| Crystal | Space group | System | Theory | Remark | Result | observed |
|---|---|---|---|---|---|---|
| InP | I4/mcm | - | revTPSS | - | density of states within about 0.2 eV of the Fermi energy 0.527 states/eV per atom | - |
| ordered In0.5Ga0.5Se | - | 2D form, in-plane εxx = εyy = +4.8% | DFT-PBEsol | - | ionization potential (IP) 5.77 eV | - |
| Pb3Zr2S7 | I4/mmm | - | DFT (LDA) | - | mean atomic volume 23.8 Å3/atom | - |
| shandite Co3Sn2S2 | - | - | TASK | - | magnetization M 0.48 Bohr magnetons per atom | saturation moment per atom 0.12 μB (shandite, single crystal, 5 K, VSM hysteresis loop with fit) |
| TlPbI3 | Pm-3m | at p = 6 GPa | PET-MAD-S 1.6 (machine-learned potential) | - | lowest ω_opt(Γ) (< 0 if imaginary) -44.29 1/cm | - |
| TiSnS2Se2 | - | 2D form, in-plane εxx = εyy = +3% | revPBE | doubtful: it includes the strain energy of another functional's geometry | E(ε) − E(0) 3.163 meV per atom | - |
| RbNaSe | F-43m | - | DFT-r2SCAN | doubtful | lowest ω_opt(Γ) (< 0 if imaginary) 115.9 1/cm | - |
| ordered In0.5Ga0.25Al0.25N | P21 | shear strain of +3% between the [100] and [010] directions | DFT-PBEsol | - | lowest ω_opt(Γ) (< 0 if imaginary) 97.57 1/cm | - |
| wurtzite SnC | - | - | GW (G0W0@PBEsol) | - | calculated lowest direct bandgap 1.568 eV | - |
| ordered AlP0.5As0.5 | R3m | - | rSCAN | - | electron band mass 0.32 m₀ | - |
| Hf3SnO8 | Pmm2 | - | DFT-PBEsol | - | electron band mass 0.45 m₀ | - |
| LiLaV2O7 | I-4m2 | uniaxial strain ∥ [110]: +1% | DFT-r2SCAN | - | calculated lowest direct bandgap 0.801 eV | - |
| Ru2CoNiSi8 | C2/m | - | MACE-MPA-0 (machine-learned potential) | - | Voigt–Reuss–Hill shear modulus 47.92 GPa; Young's modulus (Voigt–Reuss–Hill average) 131.8 GPa; Poisson's ratio (Hill) 0.375; longitudinal wave speed cL in a polycrystal 6.684 km/s; shear sound speed (polycrystalline) 2.991 km/s; ΘD (elastic) 416.2 K | - |
| rocksalt BP | - | - | SevenNet-l3i5 (machine-learned potential) | - | mean atomic volume 10.7 Å3/atom | BP (F-43m): volume 11.77 Å³/atom (diffraction) |
| In5NP3As | P1 | atomic ordering with P1 symmetry | DFT-PBEsol | doubtful: it includes the strain energy of another functional's geometry | heat of formation -0.09 eV atom⁻¹ | - |
| BaPbN2C2S2Cl2 | Pm | uniaxial strain ∥ [010]: -1.6% | DFT-PBEsol | - | unit cell dimension a 5.740 Å; lattice constant b 4.353 Å; length of lattice vector c 8.656 Å; mass per unit volume 4.138 g cm⁻³; mean nearest-neighbour distance 1.952 Å; minimum first-shell distance around S 1.621 Å | - |
| layered perovskite Sr2RuO4 | I4/mmm | +1.6% biaxial strain in the (001) plane | vdW-DF-C09 | - | magnetization M 0.00 Bohr magnetons per atom | - |
| YHf2V | Pmm2 | - | DFT-PBE | - | calculated Eg 0.00 eV | - |
| rocksalt TaC | Fm-3m | - | DFT-PBEsol | - | unit cell dimension a 4.440 Å; mass per unit volume 14.65 g cm⁻³; mean nearest-neighbour distance 2.220 Å; min. NN distance for Ta 2.220 Å | a = 4.455 Å (rock-salt (B1), most probable value of several determinations), density 14.5 g/cm³ (fcc) |
| B2 NiAl | Pm-3m | at p = 12 GPa | MEAM (force field) | - | mean atomic volume 11.2 Å3/atom | NiAl (Pm-3m) at ambient pressure: volume 11.96 Å³/atom (diffraction) |
| Pd5SiSn | R3m | - | DFT-PBE | - | density of states within about 0.2 eV of the Fermi energy 0.500 states/eV per atom | - |
| Mn3ZnTe4 | P-43m | - | PET-OMat-S (machine-learned potential) | - | heat of formation -0.19 eV atom⁻¹ | - |
| RbAuBr4 | P21/c | - | DFT-PBEsol | - | heat of formation -0.89 eV atom⁻¹ | formation enthalpy -497.5 kJ/mol (isoperibol solution calorimetry) |
| YGaO3 | P63/mmc | - | DFT-PBEsol | - | mean atomic volume 12.3 Å3/atom | - |